Simulation summary

LuBi2Se4Cl (C2/m) by r²SCAN+D3 => average volume per atom 27.5 Å³ per atom
hexagonal Be3N2 (P63/mmc) by DFT-HSE06 => average volume per atom 6.7 Å³ per atom [experimental value: Be3N2 (Ia-3): volume 6.75 Å³/atom (diffraction)]